Simulation summary

| crystal | symmetry | case | theory | remark | result | experiment |
|---|---|---|---|---|---|---|
| CoPdO2 delafossite | - | (11-20) surface plane, 7.2 Å slab | PBEsol | doubtful: it includes the strain energy of another functional's geometry | specific surface energy 1.8 J m⁻² | - |
| PbSiSn2 | Cm | - | PET-OMat-S (machine-learned potential) | - | bulk elastic modulus 38 GPa | - |
| SnSb2Te4 | R-3m | - | vdW-DF2 | - | calculated electronic band gap 0.2 eV | - |
| BiIn2Ni6Sb | P2 | V_In⁰ center (site 2 of 2), calculated in a cell of 30 atoms | r2SCAN | - | electronic density of states near the Fermi level (within about 0.4 eV) 0.648 states/eV per atom | - |
| GaAg2Li | Fm-3m | - | PBE | doubtful: it includes the strain energy of another functional's geometry | heat of formation -0.2 eV atom⁻¹ | - |
| ordered PtS0.25Se1.75 | - | Pt_Se⁰ center (site 1 of 5) in a sheet, calculated in a cell of 24 atoms | PBE | - | distance between the outermost atomic planes 2.726 angstrom; average displacement of first-nearest-neighbor atoms away from the defect site 0.004 angstrom; max. displacement of host atoms 0.029 angstrom | - |
| WGeSi | I4mm | As_Si center, 1 out of 9 | WC | doubtful: it includes the strain energy of another functional's geometry | ΔE_sub 1.0 eV | - |
| TaW3Si8 | Pmmm | neutral Si vacancy (next to 5 Si, 1 Ta and 4 W), 24-atom cell, from the pure elements | LDA | doubtful: it includes the strain energy of another functional's geometry | E_form 3.2 eV | - |
| Zn2SSe | P3m1 | Al substituting for Zn (site 1 of 6), 16.7% Al | PBE | - | length of lattice vector a 4.013 angstrom; c 19.41 angstrom; mean dopant-site bond length (CN = 4) 2.464 angstrom; volume change per atom 3.146 % | - |
| WC-type NbN | - | N_i⁰ center, calculated in a cell of 36 atoms | PBEsol | - | max. displacement of host atoms 0.684 angstrom | - |
| Al4GeO8 | C2/m | Al_i⁰ center, calculated in a cell of 26 atoms | HSE06@PBE | - | calculated widest DOS gap near the Fermi level EF 2.759 eV; calculated gap between the highest occupied and lowest unoccupied levels 1.242 eV; total spin moment ms of the cell 1 μB; highest spin moment of any atom 0.160 μB | - |
| Ti2PbSrO6 | Fm-3m | - | RPBE | doubtful | directionally averaged hole effective mass (harmonic mean) 1.478 mₑ | - |
| Mo5W2 | - | (001)-oriented film, ~10 Å thick ({411} of the parent cubic lattice), outermost Mo replaced by Ru | r2SCAN | - | work function Φ 4.2 eV | - |
| SrCuSb | P63/mmc | neutral Sb-on-Cu antisite, 24-atom cell | PBE | - | electronic density of states near the Fermi level (within about 0.4 eV) 0.185 states/eV per atom | - |
| CsNiCl3 | P63/mmc | neutral Cs interstitial, 30-atom cell, from the pure elements | PET-OMat-S (machine-learned potential) | - | E_form -0.2 eV | - |
| TiLaKO4 | P4/nmm | (100) surface plane, 3.8 Å slab | HSE06 | - | calculated electronic band gap 4.9 eV | bulk TiLaKO4 (P4/nmm): band gap = 4.09 eV (powder) |
| theta-CuAl2 | - | (101) surface plane, 7.5 Å slab | PBE+D4 | - | electronic density of states near the Fermi level (within about 0.2 eV) 0.355 states/eV per atom | - |
| Co3VN | P4/mmm | - | HSE06 | - | total magnetic moment per atom 1.2 μ_B/atom | - |
| Pd2CoIrAs2 | Pmn21 | Ni_Pd center (13-fold site), 25% Ni-doped | revPBE | - | electronic density of states near the Fermi level (within about 0.4 eV) 0.474 states/eV per atom | - |
| Ga3NAs2 | P3m1 | (11-20) surface plane, 5.6 Å slab | PBEsol | - | ⟨dNN⟩ 2.177 angstrom; distance between the top and bottom atomic planes of the slab 4.571 angstrom; shortest nearest-neighbor distance 1.871 angstrom | - |
| β-GaS | P63/mmc | freestanding sheet, 4L | LDA | doubtful | CBM effective mass 0.19 mₑ | - |
| BiAgAsCl | R3m | freestanding sheet, 1-layer-thick film | PBE+D3(BJ) | - | energy of cleavage 0.8 J m⁻² | - |
| VF4 | - | freestanding sheet | LDA | - | electron affinity χ 7.1 eV | - |
| TiVSi4 | Amm2 | - | r2SCAN | - | heat of formation -0.4 eV atom⁻¹ | - |